Q: What does GW (G0W0 from PBE) give for β-BeO?
A: The calculated smallest direct gap is 9.999 eV.
Experiment gives BeO (wurtzite, P63mc) a band gap of 10.6 eV.

Task: estimate the PET-OMat-S (machine-learned potential) result for umangite (Cu3Se2) (+0.75% biaxial strain parallel to (001)).
Answer: energy relative to the unstrained cell 0.570 meV/atom and mean in-plane stress, positive in tension 0.682 GPa

Q: What does r²SCAN give for NbVO4 (#65) (under 10 GPa)?
A: The volume is 10.6 Å³ per atom.

Q: What does PET-MAD-S 1.6+D3(BJ) (machine-learned potential) give for Ti3ZrO8 (#115) (-1.2% biaxial strain parallel to (001))?
A: The volume is 11.9 Å³ per atom.

Q: What does MACE-MPA-0 (machine-learned potential) give for CrFeB8 (P2/m)?
A: The shear modulus (Hill average) is 201.2 GPa and the Young's modulus (Hill average) is 485.3 GPa.

Q: What does HSE06@PBE give for GeSi5 (#156) (uniaxial [0001] strain of +1%)?
A: The calculated smallest direct gap is 1.891 eV.

Task: estimate the PET-OMat-S (machine-learned potential) result for PtMnTe2 (#51).
Answer: volume 22.1 Å³ per atom

Task: estimate the GGA-PBE result for HgPSe2 (#166) (under 0.5 GPa).
Answer: density of states within about 0.2 eV of the Fermi level 0.493 states/eV per atom and mean Fermi velocity 6.783 10⁵ m/s

Q: What does GGA-PBE give for HgPtMg2 (#194) (remark: doubtful: it includes the strain energy of another functional's geometry)?
A: The formation energy is -0.40 eV per atom.

Task: estimate the GGA-PBE result for RuCaO2Se (#123).
Answer: density of states within about 0.2 eV of the Fermi level 0.570 states/eV per atom

Q: What does GGA-PBEsol give for NiCoMn2 (#10) (-1.2% biaxial strain parallel to (001))?
A: The longest distance from Co to its first shell of neighbours is 2.445 Å and the strain normal to the (001) plane is 0.578 %.

Task: estimate the DFT-LDA result for Sr2TiRuO6 (P4/mmm).
Answer: density of states within about 0.2 eV of the Fermi level 0.392 states/eV per atom, spin polarisation near the Fermi level 16.01 % and largest spin moment on one atom 0.381 μB

Task: estimate the rSCAN result for MgAl (Fd-3m).
Answer: mean Fermi velocity 10.35 10⁵ m/s

Task: estimate the GGA-PBE result for defect chalcopyrite ZnGa2S4 (I-4).
Answer: mean electron effective mass 0.22 electron masses

Q: What does PBE+U give for VBiZn4O8 (#12)?
A: The lattice constant a is 10.83 Å, the lattice constant b is 6.127 Å, the lattice constant c is 6.380 Å and the β of the conventional cell is 126.0 °.

Q: What does PBE+D3 give for Sn2SSe3 (#164) (P-3m1 ordering, 25% unlike pairs) (remark: doubtful: it includes the strain energy of another functional's geometry)?
A: The formation energy is -0.34 eV per atom.

Task: estimate the SevenNet-0 (machine-learned potential) result for GaInAl2O6 (#187).
Answer: volume 11.2 Å³ per atom

Q: What does GGA-PBE give for Cd3MgS3Se (#160)?
A: The density is 4.254 g/cm³, the mean distance to the nearest neighbour is 2.545 Å, the lattice constant a is 4.203 Å, the lattice constant c is 41.08 Å and the mean distance from the Cd site to its 4 nearest neighbours is 2.597 Å.

Q: What does PET-OMat-S (machine-learned potential) give for HfZr3O8 (P-4m2) (+2.4% uniaxial strain along [110])?
A: The energy relative to the unstrained cell is 7.933 meV/atom and the uniaxial stress, positive in tension is 9.193 GPa.

Task: estimate the GGA-PBE result for HfSiC2 (#156).
Answer: volume 13.4 Å³ per atom

Q: What does GGA-PBEsol give for CdMg3S2Se2 (Cmm2) (+0.75% biaxial strain in the (001) plane)?
A: The volume is 24.9 Å³ per atom.

Q: What does GGA-PBE give for Sn2Pt2S7Se (Cm)?
A: The hole mass (harmonic mean over directions) is 0.760 m_e.

Task: estimate the GGA-PBEsol result for Y3Si6N11 (#100) (-1% biaxial strain parallel to (001)).
Answer: volume 11.7 Å³ per atom

Task: estimate the r²SCAN result for TiSiO4 (#12).
Answer: lattice constant a 9.571 Å, lattice constant b 3.701 Å, lattice constant c 7.278 Å, density 3.879 g/cm³, mean distance to the nearest neighbour 1.806 Å and β of the conventional cell 111.6 °